Simulation summary

[DFT (PBEsol)] InGaAlAs3 (Cm): CBM effective mass = 0.04 m_0
[optB88-vdW] K2CuAs (Cmcm): volume = 27.8 A^3/atom
[SCAN+rVV10] MgZnSe2 (Pmn21): theoretical band gap = 1.98 eV
[EV93] ZnV2O6 (C2): theoretical lowest direct band-gap energy E_dir = 2.723 eV [observed: ZnV2O6 (C2/m): smallest direct gap = 2.6 eV (powder, diffuse reflectance)]